Simulation summary

lithium niobate-type MgGeO3 was studied in G₀W₀@r²SCAN, where its calculated Eg,dir − Eg (G0W0, no excitonic effects) equals 0.07 eV. tetragonal Tl2V3O8 (P4bm) was studied in r²SCAN+U, where its crystallographic density Dx equals 5.29 g/cm³ and its formation energy ΔEcp relative to the most competing phases equals -16 meV atom⁻¹. orthorhombic AgZnGaS3 (C2221) was studied in r2SCAN, where its clamped-ion permittivity ε∞ computed with the r2SCAN functional equals 6.00. L21 Fe2CrAl was studied in r2SCAN, where its net magnetic moment μ equals 0.00 μ_B/atom. Experimentally, it has a saturation moment per atom of 0.417 μB (L21, 4.2 K). Within r²SCAN+U, triclinic HgNi8Co3(PO4)8 (P1) is found to have a crystallographic density Dx of 4.60 g/cm³ and a formation energy ΔEcp relative to the most competing phases of 14 meV atom⁻¹. Within r²SCAN+rVV10, orthorhombic Ti3CuO (Cmcm) is found to have a crystallographic density Dx of 5.76 g/cm³, a formation energy ΔEcp relative to the most competing phases of 28 meV atom⁻¹, a cohesive energy of the solid of 5.62 eV atom⁻¹ and a density of states at the Fermi energy of 0.74 per eV per atom. Within r²SCANh, triclinic Ca16Ge15O46(CO2) (P-1) is found to have an atomic volume of 10.4 Å3/atom. the orthorhombic Ti3Sn (010) surface was studied in RPBE, where its energy of hydrogen adsorption with the revised Perdew–Burke–Ernzerhof (RPBE) functional equals -0.90 eV. Within r2SCAN, α-TiCu4 is found to have a net magnetic moment μ of 0.00 μ_B/atom. Within HSE06, defect chalcopyrite HgGa2Se4 (I-4) is found to have a calculated smallest direct gap of 1.90 eV and a calculated energy gap including spin-orbit interaction of 1.75 eV. Experimentally, it has a smallest direct gap of 1.95 eV (thiogallate, 300 K, optical) and a band gap of 1.95 eV. cubic Ta3Ag2N (P4132) was studied in r2SCAN, where its crystallographic density Dx equals 14.37 g/cm³, its formation energy ΔEcp relative to the most competing phases equals 241 meV atom⁻¹, its cohesive energy of the solid equals 6.01 eV atom⁻¹ and its density of states at the Fermi energy equals 0.59 per eV per atom. fluorite-type CuAl2 was studied in PBEsol, where its modulus of elasticity in shear equals 58 GPa and its Young's modulus E equals 148 GPa. When CuAl2 (I4/mcm) is measured, the shear modulus is 41.4 GPa (4.2 K, ultrasonic pulse-echo). When CuAl2 (body-centred tetragonal, I4/mcm) is measured, the Young's modulus is 105 GPa.